Computed values

At the DFT-r2SCAN level, Pb2OSe (space group I-42d) (remark: without LO-TO splitting) shows a highest optical phonon frequency at Γ of 284 1/cm.
According to PET-MAD-S 1.6+D3(BJ) (machine-learned potential), H5NBr2 (space group Imm2) (lattice parameters set to H5NCl2 values) (remark: without LO-TO splitting) has a highest optical phonon frequency at Γ of 3220 1/cm.
According to DFT-PBEsol, ZnTeO4 (space group P2/c) (remark: without LO-TO splitting) has a highest optical phonon frequency at Γ of 751 1/cm.
According to DFT-r2SCAN, Sc3AlN4 (space group Pm-3m) (external pressure of 4 GPa) (remark: without LO-TO splitting) has a highest optical phonon frequency at Γ of 591 1/cm.
At the DFT-r2SCAN level, NiZn5 (space group R32) (remark: without LO-TO splitting) shows a highest optical phonon frequency at Γ of 239 1/cm.
According to DFT-r2SCAN, In4PAsSb2 (space group R3m) (remark: without LO-TO splitting) has a highest optical phonon frequency at Γ of 299 1/cm.
According to DFT-PBEsol, CsZn2BO3Cl2 (space group R32) ((0001)-plane biaxial strain: -1.5%) (remark: without LO-TO splitting) has a highest optical phonon frequency at Γ of 1269 1/cm.
At the SOGGA level, GaB3Sb2As2 (space group Cm) (+2% uniaxial strain along [010]) (remark: without LO-TO splitting) shows a highest optical phonon frequency at Γ of 636 1/cm.
At the DFT-r2SCAN level, RuPtCuAl (space group Pmmm) (remark: without LO-TO splitting) shows a highest optical phonon frequency at Γ of 320 1/cm.
According to DFT-HSE06, Sc2Si (space group P63/mmc) (remark: without LO-TO splitting) has a highest optical phonon frequency at Γ of 333 1/cm.
At the DFT-r2SCAN level, Zn6S3Se2Te (space group P31m) (remark: without LO-TO splitting) shows a highest optical phonon frequency at Γ of 301 1/cm.
At the r²SCAN+D3(BJ) level, chalcopyrite CuBSe2 (remark: without LO-TO splitting) shows a highest optical phonon frequency at Γ of 588 1/cm.
According to DFT-PBEsol, Rb2SeBr4 (space group I4/mmm) (+1% biaxial strain in the (110) plane) (remark: without LO-TO splitting) has a highest optical phonon frequency at Γ of 180 1/cm.
According to DFT-PBEsol, K5AuO2Se (space group P4/mmm) (remark: without LO-TO splitting) has a highest optical phonon frequency at Γ of 605 1/cm.
According to DFT-r2SCAN, Mg2CdO3 (space group I4/mmm) (remark: without LO-TO splitting) has a highest optical phonon frequency at Γ of 583 1/cm.
At the HSE06+D3 level, PH4Br (space group P4/nmm) (applied [100]–[001] shear of +4.5%) (remark: without LO-TO splitting) shows a highest optical phonon frequency at Γ of 2506 1/cm.
At the DFT-HSE06 level, Cd3GeN (space group Pm-3m) (remark: without LO-TO splitting) shows a highest optical phonon frequency at Γ of 381 1/cm.
According to PET-OMAD-S (machine-learned potential), SrCuAgGeS3Se (space group P1) (remark: without LO-TO splitting) has a highest optical phonon frequency at Γ of 377 1/cm.
At the r²SCAN+rVV10 level, GeP (space group R3m) (remark: without LO-TO splitting) shows a highest optical phonon frequency at Γ of 379 1/cm. In experiments on GeP (C2/m), the highest zone-centre phonon is 375 cm⁻¹ (single crystal, polarised Raman).
According to DFT-r2SCAN, Ba2ZnWO6 (space group I4/mmm) (lattice parameters set to Sr2ZnWO6 values) (remark: without LO-TO splitting) has a highest optical phonon frequency at Γ of 879 1/cm. As measured, unstrained Ba2ZnWO6 (Fm-3m) has a highest zone-centre phonon of 822 cm⁻¹ (powder, Raman).
According to PET-MAD-S 1.6 (machine-learned potential), CsLiSnBr4Cl2 (space group C2) (-2% biaxial strain in the (001) plane) (remark: without LO-TO splitting) has a highest optical phonon frequency at Γ of 298 1/cm.
According to DFT-r2SCAN, YSc5AlN7 (space group R3m) (-1% uniaxial strain along [1-100]) (remark: without LO-TO splitting) has a highest optical phonon frequency at Γ of 695 1/cm.
According to r²SCAN+D3(BJ), In2Ga2STe3 (space group P3m1) ((0001)-plane biaxial strain: -1.5%) (remark: without LO-TO splitting) has a highest optical phonon frequency at Γ of 292 1/cm.
According to DFT-r2SCAN, YSc2InN4 (space group Cmmm) ((001)-plane biaxial strain: +1%, cell clamped out of plane) (remark: without LO-TO splitting) has a highest optical phonon frequency at Γ of 619 1/cm.